Computed values

Within DFT (r2SCAN), Ni4ScAs2 (P4_2/mnm) is found to have a bulk modulus of 169 GPa. Within DFT (r2SCAN), Ga3Mn5 (Cmmm) is found to have a bulk modulus of 79 GPa. Within DFT (r2SCAN), Ba3Ge4P6 (P21/m) is found to have a bulk modulus of 50 GPa. Within DFT (r2SCAN), GaAuMg (P-62m) is found to have a bulk modulus of 87 GPa. TaCaN2 (R-3m) was studied in DFT (r2SCAN), where its bulk modulus equals 215 GPa. Within DFT (r2SCAN), Mn4C (Pm-3m) is found to have a bulk modulus of 103 GPa. AlNbO4 (aluminum orthoniobate) (C2/m) was studied in DFT (r2SCAN), where its bulk modulus equals 213 GPa. Within DFT (r2SCAN), Ag4SO4Te (P2_13) is found to have a bulk modulus of 44 GPa. Within DFT (r2SCAN), SrLaO4 (Cm) is found to have a bulk modulus of 67 GPa. NbAg3Te4 (P-43m) was studied in r2SCAN+rVV10, where its bulk modulus equals 23 GPa. In experiments on Ga4Bi2O9 (Pbam), the bulk modulus is 102 GPa (synchrotron powder XRD in diamond anvil cell). Within r2SCAN+rVV10, mullite-type Ga4Bi2O9 is found to have a bulk modulus of 108 GPa. GaAl2P3O12 (C2) was studied in DFT (r2SCAN), where its bulk modulus equals 37 GPa. Within r2SCAN+rVV10, Al2MgTe4 (I-4) is found to have a bulk modulus of 32 GPa. Within DFT-PBEsol, GdHg3 (P63/mmc) is found to have a bulk modulus of 71 GPa. AlTc2Ti3 (Fd-3m) was studied in DFT (r2SCAN), where its bulk modulus equals 160 GPa. Within DFT (r2SCAN), K3BrCl2 (P-3m1) is found to have a bulk modulus of 18 GPa. Within DFT (r2SCAN), PaTlO3 (Fd-3m) is found to have a bulk modulus of 92 GPa. ScNiH3 (Cmcm) was studied in DFT (r2SCAN), where its bulk modulus equals 119 GPa. Within r2SCAN+rVV10, Ga2SnGeSe6 (Fdd2) is found to have a bulk modulus of 26 GPa. Mg3(BO3)F3 (P63/m) was studied in DFT (r2SCAN), where its bulk modulus equals 117 GPa. Within DFT (r2SCAN), Nb8Mn (I4/mmm) is found to have a bulk modulus of 151 GPa. VCr3MgS8 (R3m) was studied in DFT (r2SCAN), where its bulk modulus equals 66 GPa. Within DFT (r2SCAN), Ti2Ge (I4/mcm) is found to have a bulk modulus of 139 GPa. Tc2WSc (Fm-3m) was studied in DFT (r2SCAN), where its bulk modulus equals 231 GPa.